Computed values

orthorhombic TiMoAuAl (Pmmm) by optB88-vdW => electronic DOS in a window of about ±0.2 eV centered on the Fermi energy 0.646 states/eV per atom, average band velocity magnitude at E_F 3.040 10⁵ m/s
ZrCuSi2 (P4/nmm) by MACE-MPA-0 (machine-learned potential) => min. optical phonon freq. at Γ (imag. as negative) 129.9 1/cm
rhombohedral Pb3Sn2S2Se3 (R3m), (11-20) plane strained biaxially by -1% by DFT-HSE06 => volume per atom 27.2 Å3/atom
monoclinic Cd4MgZnSe5Te (Cm), -3% (001) biaxial strain, out-of-plane dimension fixed by N12 => energy difference ΔE with respect to the unstrained lattice 19.50 meV per atom, mean in-plane stress (negative in compression) -3.635 GPa
orthorhombic MoRu7 (Cmm2) by rev-vdW-DF2 => electronic DOS in a window of about ±0.2 eV centered on the Fermi energy 0.821 states/eV per atom
BaTe3 (Cmcm) by MS2 (remark: doubtful: it includes the strain energy of another functional's geometry) => E_f -0.89 eV per atom
trigonal ZrSnC2 (P3m1) by DFT-PBEsol => bulk modulus B 137 GPa
Ba4SeTe3 (Pmmm) by DFT-r2SCAN => longest Ba bond length in the first coordination shell 3.570 Å
HgTe (P3221) by DFT-PBEsol (remark: without LO-TO splitting) => top zone-centre optical mode 165 1/cm; vs experiment: HgTe (zinc blende, F-43m): highest zone-centre phonon 116 cm⁻¹ (film, 1.5 K, resonant Raman scattering)
Zn4SSe2Te (C2/m) by DFT-PBEsol => min. optical phonon freq. at Γ (imag. as negative) -40.01 1/cm
rhombohedral Ti2PtNiGe2 (R3m), uniaxial strain ε = +2% along [0001] by DD-r2SCANH => calculated band-gap energy 1.01 eV
rhombohedral AuBiTe2 (R-3m) by AM05 => electronic DOS in a window of about ±0.2 eV centered on the Fermi energy 0.404 states/eV per atom, average band velocity magnitude at E_F 8.276 10⁵ m/s
Rb2Au2SeS (Amm2) by DFT-PBEsol => volume per atom 30.7 Å3/atom
HfWCu (P4/nmm) by PET-MAD-S 1.6 (machine-learned potential) => min. optical phonon freq. at Γ (imag. as negative) 75.29 1/cm
YScGa2N4 (C2/m) by DFT-r2SCAN => mean distance d_avg of the 6 nearest atoms from the Ga site 2.236 Å
cubic Cs2SrCdBr6 (Fm-3m) by PET-MAD-S 1.6 (machine-learned potential) => longitudinal sound velocity v_l (polycrystalline) 2.914 km/s, aggregate shear-wave velocity V_S 1.538 km/s, Debye temperature (elastic) 152.5 K
tetragonal La4Ag3Zn (P4/mmm), under 8 GPa by PET-OMAD-S (machine-learned potential) (remark: doubtful: it relaxed to a cell whose proportions differ from the given one's by over 8%) => volume per atom 23.2 Å3/atom
W2Ti2S7Se (P3m1), +1.5% biaxial strain in the (0001) plane by rVV10 (remark: without LO-TO splitting) => top zone-centre optical mode 393 1/cm
rhombohedral K2RbBiF6 (R3) by DFT-r2SCAN => m_e* 1.33 m₀
cubic VRhGe (F-43m), keeping the VCoGe lattice by DFT-r2SCAN => nearest-neighbor distance averaged over all atoms 2.368 Å, mean distance d_avg of the 8 nearest atoms from the Rh site 2.368 Å
monoclinic Ti2SiGe (P2/m) by DFT-HSE06 => E_f -0.54 eV per atom
HgCd4SSe4 (R3m) by DFT-r2SCAN => hole effective mass m_h* harmonically averaged over directions 0.179 m₀
Ti5Mo3 (Cmmm) by r2SCAN+SOC => volume per atom 16.2 Å3/atom
Fe3Co4Ge (P4/mmm), at 8 GPa by DFT-PBEsol => volume per atom 10.7 Å3/atom
tetragonal Na2InAlS4 (I-4) by PET-OMAD-S (machine-learned potential) => elastic stiffness constant C44 16.70 GPa, highest Γ-point phonon frequency of the simulation cell 436.5 1/cm, ν_H 0.381, longitudinal sound velocity v_l (polycrystalline) 3.861 km/s, aggregate shear-wave velocity V_S 1.691 km/s, Debye temperature (elastic) 196.4 K
tetragonal Co4NiPtGa6 (I4/mmm), under 5 GPa by DFT-HSE06 => volume per atom 11.9 Å3/atom
monoclinic RbCdSbBr2Cl4 (C2) by DFT-r2SCAN => static dielectric constant ε_0 12.0
orthorhombic Sr2P (Pnnm) by HSE12s => volume per atom 39.1 Å3/atom
monoclinic Ba2N2Br (C2/c) by HISS => electronic DOS in a window of about ±0.2 eV centered on the Fermi energy 0.145 states/eV per atom
tetragonal NbAu3 (P4/mmm) by DFT-PBEsol (remark: without LO-TO splitting) => top zone-centre optical mode 205 1/cm
trigonal CuInSb (P3m1), keeping the AuInSb lattice by DFT-PBEsol => resistivity–mean free path product in the basal plane 10.14 10⁻¹⁶ Ω m², (ρλ)_c 10.05 10⁻¹⁶ Ω m²
trigonal Zr3SSe5 (P3m1), under 4 GPa by GW (G0W0 from HSE06) => calculated smallest direct gap 1.581 eV